First-principles data

compound; space group; case; functional; remark; E_vac − E_VBM [eV]; measured
monoclinic yttrium trichloride; No. 12; freestanding sheet, 2 layers thick; vdW-DF-cx; -; 8.23; -
Si3N4; -; (0001) film, about 7 Å thick, with As for the outermost N; PBE; -; 5.33; -
orthorhombic GaAl2Sb2As(100) surface; No. 44; 10.7 Å thick film; r2SCAN; -; 5.15; -
rhombohedral BiSbSTe2; No. 160; freestanding sheet, 1 layer thick; PBEsol+D3; doubtful; 5.15; -
Sn2GeSi; C2/m; (110) surface, 12.2 Å film, hydrogen-capped; PBE; -; 4.76; -
orthorhombic GeS; Pnma; sheet, 2 layers; revPBE; -; 4.82; GeS (orthorhombic layered, Pnma): ionisation energy 5.74 eV (XPS)
Mo4SeS3Te4; -; freestanding sheet; rSCAN; doubtful; 6.06; -
tetragonal indium gallium arsenide (In3Ga2As5); No. 119; (100) slab, 8.5 Å thick film; LAK; -; 5.16; -
Hf3Se5Te; -; freestanding sheet; LDA; -; 5.54; -
trigonal HfSeS; No. 156; freestanding sheet, 2 layers thick; LAK; -; 6.11; -
zinc monoxide; -; (100)-oriented film, roughly 11 Å in thickness, outermost Zn sites occupied by Cd; r2SCAN; -; 5.50; -
monoclinic In2GaSb2As(010) surface; No. 8; 9.0 Å thick film; HSE06+D3(BJ); -; 5.06; -
Ga5AlN6; P31m; (10-10) surface, 9.5 Å film; PBEsol+D3(BJ); -; 5.84; -
monoclinic Sb4Se3Te3; No. 8; freestanding sheet, 2 layers thick; HSE06@PBE; doubtful; 5.18; -
monoclinic zirconium oxide(001) surface; No. 14; 5.2 Å thick film; PBEsol; -; 7.13; -
BiSbTe3; -; neutral Bi-on-Sb antisite in a sheet, 20-atom cell; PBE+rVV10L; -; 5.17; -
orthorhombic indium gallium nitride (InGa2N3); No. 36; (100) slab, 15.0 Å thick film; PW91; -; 6.03; -
trigonal gallium aluminum phosphide (GaAlP2); No. 156; (11-20) slab, 3.9 Å thick film; PBEsol; -; 5.78; -
Li2AgAlN2; Pmn21; (100) surface, 9.7 Å film; LDA; doubtful: the cells may differ in a second way, such as a distortion that only some of them made, so their differences needn't come from the stated change; 3.04; -
trigonal magnesium zinc oxide (MgZnO2); No. 156; (11-20) slab, 9.8 Å thick film; PBE; -; 5.47; -
rhombohedral BiSbSeTe2; No. 160; freestanding sheet, 2 layers thick; PBE+D3(BJ); doubtful; 4.83; -
Mo2Se2STe; -; sheet; PBE0@PBE; doubtful; 5.46; -
trigonal Mg2ZnSTe2(11-20) surface; No. 156; 4.3 Å thick film; PBE; -; 5.80; -
MgZn3O4; P3m1; (11-20) surface, 4.9 Å film; PBEsol; -; 5.85; -
rhombohedral NaSbTe2(11-20) surface; No. 166; 4.4 Å thick film; LDA; -; 4.64; -
monoclinic Mo2TeS3; No. 8; freestanding sheet, 2 layers thick; LDA; doubtful; 4.18; -
orthorhombic tantalum(V) oxide(010) surface; No. 65; 13.1 Å thick film; vdW-DF-cx; -; 5.53; -
Na3YCl6; R-3; (11-20) surface, 7.0 Å film; r2SCAN; -; 7.44; -
In6TeS5; -; freestanding sheet; LDA; doubtful; 6.50; -
rhombohedral BiAsSeTe2; No. 160; freestanding sheet, 2 layers thick; HSE06@PBE; doubtful; 4.91; -
Bi3SbSe3Te3; Pm; sheet, 2 layers; PBE0@PBE; doubtful; 5.97; -
cubic calcium fluoride hydride(110) surface; No. 216; 7.7 Å thick film; PBE; -; 4.96; -